DFT results

GGA-PBEsol gives V2Cu3Sb4 (P6_3/mmc) (ε_[1-100] = -2.25%, uniaxial) a volume of 18 Å³ per atom. MACE-MPA-0 (machine-learned potential) gives MoWO6 (I4/mmm) a volume of 14 Å³ per atom. PET-OMat-S (machine-learned potential) predicts that NbVO4 (Cmmm) (pressure: 16 GPa) has a volume of 11 Å³ per atom. GGA-PBE predicts that Ga4PAs2Sb (Amm2) (-2% uniaxial strain along [010]) has a lattice constant a of 4.110 Å, a lattice constant b of 8.064 Å, a lattice constant c of 11.71 Å, a density of 4.974 g/cm³, a mean distance to the nearest neighbour of 2.452 Å and a shortest distance from Sb to its first shell of neighbours of 2.588 Å. PBE+D3 gives double perovskite cesium silver indium bromide a volume of 35 Å³ per atom. GGA-PBEsol predicts that Ti2PbSrO6 (I4mm) (remark: doubtful) has a mean electron effective mass of 0.64 electron masses. LDA predicts that Ta2SrBaO6 (P4/mmm) has a calculated band gap of 0.0 eV. GW (G0W0 from LDA) gives ScInN2 (P3m1) (ε_[1-100] = +1%, uniaxial) a calculated smallest direct gap of 2.249 eV. GGA-PBE gives Pb8SSe7 (Amm2) (remark: doubtful: it includes the strain energy of another functional's geometry) a formation energy of -0.6 eV per atom. GGA-PBE gives NiZnPCl (I-4m2) (pressure: 3 GPa) a lattice constant a of 4.580 Å, a lattice constant c of 12.57 Å, a density of 4.800 g/cm³, a mean distance to the nearest neighbour of 2.334 Å, a shortest distance from Zn to its first shell of neighbours of 2.313 Å and a longest distance from Zn to its first shell of neighbours of 2.714 Å. Measurements on unstrained La2O3 (Ia-3) find a volume of 18.62 Å³/atom (diffraction). revPBE gives hexagonal lanthana (P-3m1) (under biaxial strain of -3% in the (0001) plane) a volume of 17 Å³ per atom. When SnO2 (P42/mnm) is measured, the band gap is 3.5 eV (n-type electrode). GW (G0W0 from PBE) gives rutile stannic oxide a calculated smallest direct gap of 2.404 eV. MACE-MPA-0 (machine-learned potential) predicts that Cr3TiO6 (R3) (ε_[1-100] = +2%, uniaxial) has a volume of 11 Å³ per atom. Experiment gives SrHfO3 (Pnma) at ambient pressure a Young's modulus of 219.8 GPa (polycrystal). Experiment gives SrHfO3 (orthorhombic perovskite, Pnma) at ambient pressure a shear modulus of 87.9 GPa (ceramic, 298 K, 91% dense, ultrasonic pulse-echo). MACE-MPA-0 (machine-learned potential) gives cubic strontium hafnate (pressure: 4.5 GPa) a shear modulus (Hill average) of 104.1 GPa, a Young's modulus (Hill average) of 262.4 GPa, an elastic constant C11 of 371.2 GPa, an elastic constant C12 of 88.39 GPa, an elastic constant C44 of 84.63 GPa and a Poisson's ratio (Hill average) of 0.261. GGA-PBE gives BiAuO2 (P3m1) a volume of 19 Å³ per atom. PET-OMAD-S (machine-learned potential) gives VTi3C2N2 (R-3m) (ε_[0001] = +1.6%, uniaxial) an energy relative to the unstrained cell of 2.624 meV/atom and a uniaxial stress, positive in tension of 5.668 GPa. GGA-PBEsol predicts that Mo4NbTaP6 (Cm) (under biaxial strain of -4.5% in the (100) plane) has a volume of 14 Å³ per atom. PBE+D3(BJ) predicts that InBAsSb (R3m) has a lowest optical phonon at the zone centre (negative if imaginary) of 51.89 cm⁻¹. GGA-PBE gives WTa5C2N4 (Cm) a density of 13.88 g/cm³, a mean distance to the nearest neighbour of 2.083 Å, a lattice constant a of 10.49 Å, a lattice constant b of 5.834 Å, a lattice constant c of 5.250 Å and a β of the conventional cell of 119.5 °. r²SCAN gives HfZrTi2O8 (C2/m) (+1% biaxial strain in the (100) plane) a mean electron effective mass of 1.02 electron masses. GGA-PBE gives tantalum mononitride (P6_3mc) (pressure: 8 GPa) (remark: doubtful) a mean Fermi velocity of 2.908 10⁵ m/s. LDA predicts that SnSiGe2 (P3m1) has a density of states within about 0.2 eV of the Fermi level of 0.063 states/eV per atom. GGA-PBEsol predicts that cubic LAO (Pm-3m) (remark: without LO-TO splitting) has a highest zone-center phonon frequency of 672 cm⁻¹. revPBE predicts that niobium phosphide (F-43m) has a volume of 22 Å³ per atom.